Simulation summary

When bcc iron in Im-3m, cubic is calculated with WC, the magnetization M is 2.1 Bohr magnetons per atom. In the lab, it shows a saturation moment per atom of 2.2 μB (bulk). We ran HSE on a two-dimensional (2D) nanosheet of Cr$_2$S$_2$Se and found that its magnetization M is 1.2 Bohr magnetons per atom. When CsVI$_3$ in P6$_3$/mmc, hexagonal is calculated with PBEsol0, the magnetization M is 0.6 Bohr magnetons per atom. When Pd2Fe2CoPtNi2 in Pmmm (2 + 2 superlattice) is calculated with revPBE, the magnetization M is 1.3 Bohr magnetons per atom. We ran GGA-PBE on IrNi$_3$ in R-3m, rhombohedral and found that its magnetization M is 0.6 Bohr magnetons per atom. When Fe2CuNi in P4/mmm is calculated with GGA-PBE, the magnetization M is 1.5 Bohr magnetons per atom. We ran r2SCAN+rVV10 on Co6NiPd in Pmm2 (1 + 1 superlattice) and found that its magnetization M is 1.5 Bohr magnetons per atom. We ran GGA-PBEsol on TiVCrN$_3$ in P-3m1, trigonal and found that its magnetization M is 0.3 Bohr magnetons per atom. We ran GGA-PBE on FeRuCo$_2$Ni$_2$ in Pc, monoclinic (2 + 2 superlattice) and found that its magnetization M is 1.1 Bohr magnetons per atom. When CoNiCu in P3m1 is calculated with r²SCAN, the magnetization M is 0.8 Bohr magnetons per atom. We ran GGA-PBEsol on MnFeCo in I4mm, tetragonal and found that its magnetization M is 2.0 Bohr magnetons per atom. When BaSrMn$_2$O$_6$ in P-6m2, hexagonal (1 + 1 superlattice) is calculated with HSE, the magnetization M is 0.6 Bohr magnetons per atom. When Co2PdPtNi2 in P3m1 (1 + 1 superlattice) is calculated with SCAN, the magnetization M is 1.0 Bohr magnetons per atom. We ran GGA-PBEsol on Fe$_6$NiPt in P4/mmm, tetragonal (1 + 1 superlattice) and found that its magnetization M is 2.1 Bohr magnetons per atom. We ran SCAN on WVO$_4$ in Pnc2, orthorhombic and found that its magnetization M is 0.5 Bohr magnetons per atom. We ran r²SCAN on MnCoPtNi in Pmmm, orthorhombic and found that its magnetization M is 1.7 Bohr magnetons per atom. We ran GGA-PBEsol on Fe$_4$Co in I4/m, tetragonal and found that its magnetization M is 2.3 Bohr magnetons per atom. When RuRhCo2 in P3m1 is calculated with GGA-PBEsol, the magnetization M is 0.7 Bohr magnetons per atom. When FeCo$_2$Ni in P3m1, trigonal is calculated with r²SCAN, the magnetization M is 1.7 Bohr magnetons per atom. We ran GGA-PBEsol on Co$_2$PdPtNi$_4$ in P2/m, monoclinic (1 + 1 superlattice) and found that its magnetization M is 0.8 Bohr magnetons per atom. When WVS2Te2 in P3m1 is calculated with r²SCAN, the magnetization M is 0.1 Bohr magnetons per atom. When NiVPt in P4/nmm (1 + 1 superlattice) is calculated with RPBE, the magnetization M is 0.3 Bohr magnetons per atom. We ran DFT-LDA on Al$_2$MnNi in P4/mmm, tetragonal and found that its magnetization M is 0.6 Bohr magnetons per atom. Experimentally, Ni0.5Mn0.5Al (alloy, Pm-3m) has a saturation moment per atom of 0.385 μB (4 K, vibrating sample magnetometry). We ran GGA-PBEsol on CoPtCu in Imm2, orthorhombic and found that its magnetization M is 0.7 Bohr magnetons per atom. When Mn$_2$Co$_2$SbAs in P-4m2, tetragonal (2 + 2 superlattice) is calculated with GGA-PBE, the magnetization M is 1.0 Bohr magnetons per atom. When Hf$_2$Zr$_2$NbVN$_6$ in P3m1, trigonal (1 + 1 superlattice) is calculated with GGA-PBE (remark: not the ground state), the magnetization M is 0.0 Bohr magnetons per atom. We ran LDA (VWN) on a two-dimensional (2D) nanosheet of vanadium ditelluride (two layers, parallel, Te over V) and found that its magnetization M is 0.0 Bohr magnetons per atom. We ran LDA (VWN) on C15 ZrFe$_2$ and found that its magnetization M is 0.9 Bohr magnetons per atom. In experiments on ZrFe2 (Fd-3m), the saturation moment per atom is 1.07 μB (C15, 4.2 K). When ScNbRuFe in P4mm is calculated with GGA-PBE, the magnetization M is 0.0 Bohr magnetons per atom. When a two-dimensional (2D) nanosheet of VAsBr (two layers, parallel, As over Br) is calculated with DFT-LDA, the magnetization M is 0.2 Bohr magnetons per atom. When TaCo3 in I4/mmm is calculated with GGA-PBEsol, the magnetization M is 0.5 Bohr magnetons per atom. We ran PW91 on CoCuAl2 in P4/mmm and found that its magnetization M is 0.1 Bohr magnetons per atom.